{"compound": "KBa2TlI6", "space_group": "R3, No. 146", "system": "neutral V_Ba center (site 2 of 2), 30-atom cell", "method": "DFT-r2SCAN", "mean outward relaxation of the nearest neighbours around the defect [angstrom]": 0.171, "greatest distance moved by any host atom [angstrom]": 0.707}
{"compound": "hexagonal tantalum heminitride", "space_group": "P-31m, No. 162", "system": "Sb_Ta center, 1 in 18", "method": "DFT-r2SCAN", "electronic DOS in a window of about ±0.4 eV centered on the Fermi energy [states/eV per atom]": 0.371}
{"compound": "ordered Cs2Te1.5Se1.5", "space_group": "P1, No. 1", "method": "PET-OMAD-S+D3(BJ) (machine-learned potential)", "arithmetic mean of the Voigt and Reuss shear moduli [GPa]": 12.07, "isotropic Young's modulus in the Voigt–Reuss–Hill (VRH) scheme [GPa]": 30.51, "maximum zone-centre phonon frequency ω_max of the modelled cell [cm-1]": 195.3, "formation energy referenced to the Cmc21 phases of Cs2Te3 and Cs2Se3 [meV per atom]": -39.42, "ν (Hill average)": 0.264, "longitudinal wave speed c_L in a polycrystal [km/s]": 2.625}
{"compound": "Nb2WRuO8", "space_group": "Cmmm, No. 65", "method": "DFT-r2SCAN", "a-axis length [angstrom]": 6.866, "b lattice parameter [angstrom]": 6.906, "c lattice constant [angstrom]": 5.739, "D_calc [g/cm^3]": 7.306, "mean distance to the closest neighbouring atom [angstrom]": 1.965, "minimum distance between any two atoms [angstrom]": 1.939}
{"compound": "Ta2Ni3", "space_group": "P4/nmm", "method": "DFT-r2SCAN", "average volume per atom [A^3/atom]": 13.4}
{"compound": "(0001) Ni3Au2In2 surface", "space_group": "R-3m, No. 166", "system": "13.3 Å film", "method": "WC", "work function φ [eV]": 4.36}
{"compound": "RbAlS2", "space_group": "C2/c, No. 15", "method": "PET-MAD-S 1.6+D3(BJ) (machine-learned potential)", "arithmetic mean of the Voigt and Reuss shear moduli [GPa]": 10.65, "isotropic Young's modulus in the Voigt–Reuss–Hill (VRH) scheme [GPa]": 27.08, "ν (Hill average)": 0.271, "longitudinal wave speed c_L in a polycrystal [km/s]": 3.572, "speed of sound (shear waves, polycrystal) [km/s]": 2.002, "Debye temperature Θ_D from the average sound velocity [K]": 219.6}
{"compound": "Sc4FeRh3", "space_group": "I4/mmm, No. 139", "system": "neutral V_Sc center, 32-atom cell", "method": "DFT-r2SCAN", "mean outward relaxation of the nearest neighbours around the defect [angstrom]": -0.044, "greatest distance moved by any host atom [angstrom]": 0.249}
{"compound": "MgAg2Sn", "space_group": "P4/mmm, No. 123", "system": "neutral Sn_Ag center, 32-atom cell", "method": "DFT-r2SCAN", "mean outward relaxation of the nearest neighbours around the defect [angstrom]": 0.075, "greatest distance moved by any host atom [angstrom]": 0.099}
{"compound": "In3PAs2", "space_group": "P63mc, No. 186", "system": "neutral V_As center (site 1 of 2), 36-atom cell", "method": "SCAN0", "remark": "doubtful", "calculated widest band gap in the vicinity of the Fermi level [eV]": 0.234, "calculated energy of the lowest unoccupied state relative to the highest occupied state [eV]": 0.234, "measured": "undoped In3PAs2 (alloy, F-43m): band gap = 0.7 eV (0 K, transmission edge and photoluminescence)"}
{"compound": "(1 0 0) BeZn2Te3 surface", "space_group": "Imm2, No. 44", "system": "4.2 Å film", "method": "r2SCAN+rVV10", "ionization potential (IP) [eV]": 5.71}
{"compound": "ferroelectric α-dipotassium tetrabromozincate", "system": "neutral V_Br center (site 4 of 4), 28-atom cell", "method": "DFT-r2SCAN", "mean outward relaxation of the nearest neighbours around the defect [angstrom]": -0.294, "greatest distance moved by any host atom [angstrom]": 0.314}